Computed values

1. hexagonal cadmium(II) telluride (10-10), 16.2 Å film: HSE06 calculated E_g^dir 1.829 eV; vs experiment: CdTe (P63mc): band gap 1.47 eV (film, UV-Vis absorption)
2. YPdGe (yttrium palladium germanide) (No. 216): PBE lattice parameter along the a axis 6.430 Å, ρ 6.696 g/cc, average nearest-neighbor distance 2.784 Å, minimum atomic pair distance r_min 2.784 Å
3. ordered Hf0.5Ti0.5O2 (001) (No. 4), 5.1 Å film: SevenNet-0 (machine-learned potential) surface energy γ 1.99 J/m²
4. Pd2PtCo3O6 (palladium platinum cobalt oxide) (No. 12): r²SCAN near-Fermi-level density of states (DOS, window half-width ≈ 0.4 eV) 0.135 states/eV per atom
5. ordered Hf0.75Zr0.25O2 (No. 25), neutral V_Hf (site 1 of 2), 24-atom cell, from the pure elements: r²SCAN E_f 17.03 eV
6. titanium monosilicide (010) (No. 65), 6.3 Å film: PBE average nearest-neighbor distance 2.633 Å, film thickness t from the outermost nuclear positions 4.188 Å, minimum atomic pair distance r_min 2.632 Å
7. Be2CdZnTe2Se2 (Cm): r²SCAN m_e* 0.19 m_e
8. GeSiO4 (C2221), (110) surface, 5.1 Å film: HSE06@PBE valence band maximum below the vacuum level 9.80 eV
9. 6R-tantalum disulphide, atomically thin sheet, 1 layer: PBE+D3(BJ) work function 5.05 eV; vs experiment: TaS2 (P63/mmc): work function 5.6 eV
10. Ga4TeSe2S (P3m1), neutral S interstitial, 32-atom cell, from the pure elements: PBE+D3(BJ) (remark: doubtful) E_f 0.59 eV
11. Nb2Cr2CN (110) (No. 99), 8.6 Å film: PBEsol (remark: doubtful) work function 4.20 eV
12. intermetallic Sr5Al9 (No. 166): PBE lattice parameter along the a axis 5.866 Å, c 35.72 Å; vs experiment: a = 5.881, c = 35.71 Å (diffraction)
13. ordered SnPtSe2.5S1.5, atomically thin sheet: LDA average nearest-neighbor distance 2.458 Å, height difference Δz between the highest and lowest atoms 3.069 Å, lattice parameter along the a axis 7.333 Å, length of lattice vector b 12.65 Å, average distance between S and its 3 nearest neighbours 2.443 Å, average distance between Se and its 3 nearest neighbours 2.600 Å
14. ZrSnTe4 (zirconium tin telluride) (No. 156), neutral V_Zr, 24-atom cell, from the pure elements: PBE (remark: doubtful: it includes the strain energy of another functional's geometry) E_f 3.89 eV
15. Si2CGe (No. 186), B_C, 1 in 8: PBE lattice parameter along the a axis 3.467 Å, c 11.96 Å, average of the 4 shortest interatomic distances from the doping site 2.057 Å, volume change per atom 1.095 %
16. α-molybdenum diboride: PBEsol near-Fermi-level density of states (DOS, window half-width ≈ 0.4 eV) 0.493 states/eV per atom
17. BiVP2Br2 (No. 6), atomically thin sheet, 2 layers: PBE+D3(BJ) (remark: doubtful) near-Fermi-level density of states (DOS, window half-width ≈ 0.2 eV) 0.330 states/eV per atom, spin polarisation of the electronic states near the Fermi level 52.12 %
18. Sb2SeTe2 (No. 160), atomically thin sheet, 1 layer: r2SCAN+D3(BJ) (remark: doubtful) valence band maximum below the vacuum level 5.61 eV
19. layered LiTiO2 (No. 166): LDA near-Fermi-level density of states (DOS, window half-width ≈ 0.2 eV) 0.395 states/eV per atom, avg. Fermi velocity v_F 3.872 10⁵ m/s
20. ordered Zr0.25Ti0.75Si (No. 6), Sc_Zr, under -2.4% of biaxial strain in the (100) plane (on the ordered crystal's own axes), 1 in 4: PBE lattice parameter along the a axis 5.166 Å, length of lattice vector b 3.599 Å, c 6.514 Å, average of the 7 shortest interatomic distances from the doping site 2.683 Å, volume change per atom -0.034 %
21. wolframite-type scandium orthotantalate (001), 7.7 Å film: PBE surface energy γ 1.33 J/m²
22. K2NiF4-type Sr2CrO4 (001), 6.3 Å film: r²SCAN near-Fermi-level density of states (DOS, window half-width ≈ 0.2 eV) 0.450 states/eV per atom, spin polarisation of the electronic states near the Fermi level 100 %, maximum local spin moment 1.643 μ_B
23. In2AlP3 (indium aluminum phosphide) (No. 44), (010) surface plane, 12.2 Å film: PBEsol average nearest-neighbor distance 2.421 Å, film thickness t from the outermost nuclear positions 10.39 Å, minimum atomic pair distance r_min 2.359 Å
24. AlBN2 (No. 115), neutral Al_B, 32-atom cell: PBE average outward relaxation of the first-neighbor shell around the defect 0.220 Å, greatest distance moved by any host atom 0.220 Å